DFT results

Task: estimate the PBEsol+D4 result for Mg3HgS4 in No. 215.
Answer: computed lowest direct bandgap 1.971 eV

Task: estimate the r2SCAN meta-GGA result for Mg2PtRhCu4 in I4/mmm.
Answer: E_form -0.29 eV per atom

Q: What does DFT (PBEsol) give for Sc2RuPd in No. 123 (same cell size and shape as Sc2RuNi) (remark: doubtful)?
A: The average vF is 4.775 10⁵ m/s.

Q: What does DFT-LDA give for B1 ScSe?
A: The volume is 19.1 Å^3/atom.
As measured, ScSe (Fm-3m) has a volume of 20.09 Å³/atom (diffraction).

Task: estimate the PET-OMAD-S (machine-learned potential) result for Cs2CdCl2Br2 in No. 139.
Answer: volume 34.6 Å^3/atom

Q: What does GFN1-xTB (tight binding) give for Ga2AlP2As in No. 119?
A: The lowest q = 0 optical phonon frequency ν_opt (minus sign if imaginary) is 72.06 cm-1.

Q: What does DFT (PBEsol) give for TiSnS4 in No. 82 (remark: doubtful)?
A: The average electronic part of the relative permittivity is 7.330 and the long-wavelength refractive index n∞ averaged over polarisation directions is 2.708.

Task: estimate the DFT (PBEsol) result for BaLaPd2Sb2 in P-3m1.
Answer: lowest q = 0 optical phonon frequency ν_opt (minus sign if imaginary) 34.24 cm-1

Q: What does r2SCAN meta-GGA give for YSc3C2Te2 in No. 156?
A: The E_form is -1.07 eV per atom.

Task: estimate the DFT (PBEsol) result for TlGaCl6 in No. 148.
Answer: volume 23.4 Å^3/atom

Q: What does EV93 give for Ca2AlGaNb2O10 in No. 5?
A: The average electronic part of the relative permittivity is 4.232 and the long-wavelength refractive index n∞ averaged over polarisation directions is 2.057.

Task: estimate the DFT (PBEsol) result for Sc6Sn2SiTe3 in C2/m (at 2 GPa).
Answer: volume 23.2 Å^3/atom

Task: estimate the DFT (PBEsol) result for Ru7Rh2 in P-31m.
Answer: intrinsic resistivity at 300 K 12.9 μΩ·cm

Q: What does PET-OMat-S (machine-learned potential) give for In3Ga4PAs6 in Cm?
A: The bulk modulus B0 is 55 GPa.

Task: estimate the HSE06 hybrid DFT result for Al2CO in R-3m.
Answer: computed VBM–CBM gap 1.76 eV

Q: What does SOGGA give for PbMg4Te2SSe2 in No. 8?
A: The effective mass of electrons is 0.40 mₑ.

Task: estimate the DFT-LDA result for PbZn4Se5 in No. 44.
Answer: E_form -0.55 eV per atom

Q: What does AM05 give for CsCuClBr in No. 63?
A: The hole eff. mass (directional harmonic avg.) is 3.318 mₑ.

Task: estimate the WC result for CuCoP in No. 216.
Answer: N(E) within ~0.2 eV of EF 0.803 states/eV per atom and average vF 4.497 10⁵ m/s

Task: estimate the DFT-LDA result for Ba2SrAs2 in No. 164 (under biaxial strain of +0.75% in the (0001) plane).
Answer: lowest q = 0 optical phonon frequency ν_opt (minus sign if imaginary) 71.40 cm-1

Q: What does HSE06 hybrid DFT give for TaPd2 in No. 63 (under biaxial strain of +0.8% in the (001) plane) (remark: doubtful)?
A: The lowest q = 0 optical phonon frequency ν_opt (minus sign if imaginary) is 26.12 cm-1.

Q: What does r²SCAN+D3(BJ) give for YPSe4 in P-1 (at 0.5 GPa)?
A: The lowest q = 0 optical phonon frequency ν_opt (minus sign if imaginary) is 56.53 cm-1.

Task: estimate the DFT (PBEsol) result for CaPdTe in No. 216.
Answer: bulk modulus B0 71 GPa

Task: estimate the r2SCAN meta-GGA result for tetragonal GeO2 (under biaxial strain of -1.5% in the (110) plane).
Answer: lowest q = 0 optical phonon frequency ν_opt (minus sign if imaginary) 151.0 cm-1, average electronic part of the relative permittivity 3.904 and long-wavelength refractive index n∞ averaged over polarisation directions 1.976
Measurements on unstrained GeO2 (P42/mnm) find an electronic permittivity of 4.4 (along c). Measurements on unstrained GeO2 (crystalline, 6-coordinated Ge, P42/mnm) find a refractive index of 2.016 (at 589 nm, mean over crystal directions if anisotropic).